Mg2Ga6Al [Amm2]
functional: r2SCAN
CIE L*: 96
a* value: 0.00
b* coordinate in CIELAB colour space: 0.00
CIE 1976 a,b chroma: 0.00

C9H24Ga2N2 [P2/c]
functional: HSE06
theoretical band gap: 6.12 eV

Ag3NpCl8 [R-3m]
functional: r2SCAN+rVV10
magnetic moment per atom: 0.00 Bohr magnetons per atom

C10H10Br2Cl6N2Sn [P2_1/c]
functional: r2SCAN+rVV10
VB1–VB2 splitting: 0.00 eV

Fr4HgP2 [R-3m]
functional: r2SCAN+rVV10
E_form: -0.44 eV/atom

Sc4IrCl4 [C2/c]
functional: r2SCAN
E_form: -1.77 eV/atom

WC-type NbN
functional: r2SCAN
remark: metallic, and in good metals electrons carry most of the heat
electronic contribution to the thermal conductivity (WF law, PBEsol, 300 K): 24 W/(m·K)
B/G: 1.47
longitudinal elastic wave velocity (vl): 8.81 km s⁻¹
transverse elastic wave velocity vt: 5.26 km s⁻¹
mean sound velocity vm: 5.82 km s⁻¹
θD: 783 K
lower limit of lattice thermal conductivity: 2.2 W/(m·K)
measured: NbN (hexagonal epsilon-NbN, P63/mmc): longitudinal speed of sound = 8.77 km/s (ceramic, 300 K, ultrasonic interferometry), transverse speed of sound = 4.91 km/s (ceramic, 300 K, ultrasonic interferometry), Debye temperature = 738 K (ceramic, 300 K, from elastic constants, ultrasonic interferometry)

La6AgIn5 [Cmmm]
functional: r2SCAN
In 5s PDOS per atom integrated over occupied states: 1.2
band center ε_5s − EF of occupied In states: -5.29 eV
In 5p PDOS per atom integrated over occupied states: 2.0
band center ε_5p − EF of occupied In states: -1.36 eV

Cm(HF)(BF4)2F [P2_1/m]
functional: r2SCAN
magnitude of the Cm spin magnetic moment with spin-orbit coupling: 6.18 μ_B

Ba4PdPtBr2 [P2/m]
functional: r2SCAN+rVV10
volume per atom: 35.6 A^3/atom

Sn3(BF4)F5 [P21/c]
functional: r2SCAN+rVV10
in-plane conduction-band effective mass: 2.2 m₀
electron DOS effective mass: 5.1 m₀
effective density of states in the conduction band at 300 K: 2.9e+20 per cm³
energy separation to the next conduction band: 0.00 eV
hole effective mass: 5.0 m₀
mh* (∥ layers): 11 m₀

CeNiGe [P6_3/mmc]
functional: r2SCAN
bulk modulus: 96 GPa

Mg3ZrRh4 [R-3m]
functional: r2SCAN
⟨V_Bader⟩(Mg): 5.2 Å3
⟨V_Bader⟩(Zr): 12.6 Å3
⟨V_Bader⟩(Rh): 23.9 Å3

RbBi2CuBr8 [P-1]
functional: r2SCAN+rVV10
energy above hull (E_hull): 70 meV atom⁻¹
cohesive energy: 2.71 eV/atom
ρ: 4.79 g/cm³
spin-orbit-corrected formation energy per atom: -0.824 eV/atom

LaY2Rh [Pnma]
functional: r2SCAN
first-neighbor distance r(La–Rh): 2.65 Å
first-neighbor distance r(Y–Rh): 2.88 Å

Ag2Te3S [Cc]
functional: r2SCAN+rVV10
S 3p PDOS per atom integrated over occupied states: 4.7
S 3p-band center vs. VBM (occupied states): -3.67 eV

YPu3O8 [R-3m]
functional: r2SCAN+U
Y 4d PDOS per atom integrated over occupied states: 1.1
band center ε_4d − EF of occupied Y states: -3.23 eV
Pu 6d PDOS per atom integrated over occupied states: 1.3
band center ε_6d − EF of occupied Pu states: -4.17 eV
Pu 5f PDOS per atom integrated over occupied states: 4.7
band center ε_5f − EF of occupied Pu states: -1.89 eV

YIrAsO [P4/nmm]
functional: HSE06
theoretical Eg (with SOC): 0.00 eV

Ir7Pt [Fm-3m]
functional: r2SCAN
volume per atom: 14.3 A^3/atom

C18H36N8O8S2 [P-1]
functional: r2SCAN+rVV10
elastic tensor component C44: 30.0 GPa
elastic tensor component C55: 20.0 GPa
elastic tensor component C66: 16.4 GPa
elastic tensor component C14: -8.3 GPa
elastic tensor component C15: -15.9 GPa
elastic tensor component C16: 0.0 GPa

Cs4NpCl7 [C2/m]
functional: r2SCAN+rVV10
first-neighbor distance r(Np–Cl): 2.69 Å
first-neighbor distance r(Cs–Cl): 3.33 Å

Ba2CrTe3 [Pnma]
functional: r2SCAN+rVV10
Cr-projected spin moment magnitude from a calculation with spin-orbit coupling: 3.66 μ_B
total spin moment (SOC included): 4.02 μB per formula unit

Hf2Ir [I4/mcm]
functional: r2SCAN
unscreened intraband plasma energy: 3.55 eV
unscreened plasma energy (minimum over polarisation directions): 3.16 eV
lowest bulk plasmon energy: 16.22 eV
fraction of incident sunlight absorbed by an opaque specimen: 43 %
T_lum (film thickness 10 nm): 26 %
spectral width of the hyperbolic regime: 0.00 eV

Pd2RhO4 [C2/m]
functional: r2SCAN
average Pd Bader charge: 0.89 e
average Rh Bader charge: 1.64 e
average O Bader charge: -0.85 e